Simulation summary

Compound  Symmetry  Case  Theory  Remark  Work function Φ [eV]  expt.
zinc indium sulfide  -  two-dimensional (2D) nanosheet, biaxial strain ε∥ = +1.2%  PBE+D3(BJ)  doubtful  4.42  -
Mo1 Si6 W2(001) slab  C222, orthorhombic  d_slab = 6.6 Å  rSCAN  -  4.34  -
RhCo  P-6m2  (11-20) surface, 9.3 Å film  DFT (PBE)  -  4.48  -
tantalum carbide(10-10) slab  P6_3mc, hexagonal  d_slab = 11.8 Å  DFT (PBEsol)  -  4.79  TaC (Fm-3m): work function = 3.7 eV (vacuum work function)
niobium phosphide(110) slab  I4_1md, tetragonal  d_slab = 3.5 Å  DFT (LDA)  -  4.56  -
trigonal tellurium(0001) slab  -  d_slab = 13.9 Å  PBEsol+SOC  -  4.68  Te (P3121): work function = 5 eV (photoelectric)
Cr1 Ga2 Mn1(110) slab  Fm-3m, cubic  d_slab = 6.2 Å  DFT (LDA)  -  4.94  -
Br2 Co1 Cr1 S2  Pmm2, orthorhombic  two-dimensional (2D) nanosheet, 1 monolayer  rev-vdW-DF2  doubtful  5.82  -
Al3 Li1  -  (111)-cut slab, approx. thickness 12 Å, In instead of the outermost Al  DFT (PBEsol)  -  3.94  -
Co1 Mn1(110) slab  Pm-3m, cubic  d_slab = 7.9 Å  optB86b-vdW  -  4.93  -
Co1 Ni1 Si4(100) slab  Pmmn, orthorhombic  d_slab = 5.6 Å  DFT (LDA)  -  4.97  -
Hf1 S1 Te1  P3m1, trigonal  two-dimensional (2D) nanosheet, thickness of 2 layers  DFT (LDA)  -  5.04  -
Ge2 Ni1 Ru1(100) slab  P2_1, monoclinic  d_slab = 9.5 Å  DFT (PBE)  -  4.39  -
Al1 Lu1 Ni1 Re1(110) slab  F-43m, cubic  d_slab = 4.4 Å  DFT (PBE)  -  3.05  -
LiNbO3-type lithium osmate(11-20) slab  R3c, rhombohedral  d_slab = 10.1 Å  DFT (PBEsol)  -  5.33  -
fcc rhodium(111) slab  -  d_slab = 4.4 Å  vdW-DF-C09  -  5.19  work function = 5.46 eV (single crystal, (111) face, recommended value from a review of measurements)
B2 Fe1 Ni1(010) slab  Pmc2_1, orthorhombic  d_slab = 11.7 Å  DFT (PBEsol)  -  5.17  -
C3 Hf2 N1 Ti2(11-20) slab  R-3m, rhombohedral  d_slab = 7.9 Å  DFT (LDA)  -  3.67  -
NbW  Cmmm  (010) surface, 9.0 Å film  DFT (PBE)  -  4.60  -
3R-tantalum disulfide  R3m, rhombohedral  two-dimensional (2D) nanosheet, thickness of 4 layers  rev-vdW-DF2  -  6.16  TaS2 (P63/mmc): work function = 5.6 eV
MgCuAl2  Cmcm  (001) surface, 14.1 Å film  r2SCAN+rVV10  -  4.40  -
In4 Li5(11-20) slab  P-3m1, trigonal  d_slab = 9.4 Å  DFT (PBEsol)  -  3.90  -
hcp Ni  P63/mmc  (10-10) surface, 17.2 Å film  DFT (PBE)  -  4.92  Ni (phase not stated): work function = 5.15 eV (thermionic)
TaNbSb2  Imm2  (100) surface, 7.3 Å film  DFT (PBEsol)  -  4.57  -
In1 N6 Sc2 Y3  -  (010)-cut slab, ~7 Å thick ({110} of the parent tetragonal lattice), outermost Y replaced by Ga  DFT (PBE)  -  4.76  -
gadolinium nitride  -  (001)-cut slab, approx. thickness 12 Å, Y instead of the outermost Gd  DFT (LDA)  -  3.31  -
HfTe2  Fd-3m  (001) surface, 11.3 Å film  DFT (PBEsol)  -  5.00  -
ordered Sc0.8Al0.2N(100) slab  C2/m, monoclinic  d_slab = 13.5 Å  DFT (r2SCAN)  -  3.25  -
Al4 Co3 Ru1(110) slab  P4/mmm, tetragonal  d_slab = 6.1 Å  DFT (PBEsol)  -  4.90  -
TiS  P63/mmc  (10-10) surface, 11.3 Å film  DFT (PBE)  -  3.96  -
WMoGe2Si2  C2/m  (110) surface, 12.0 Å film  DFT (r2SCAN)  -  5.03  -
Al6 Cu1 Ru2(100) slab  C2/m, monoclinic  d_slab = 4.2 Å  DFT (PBEsol)  -  3.67  -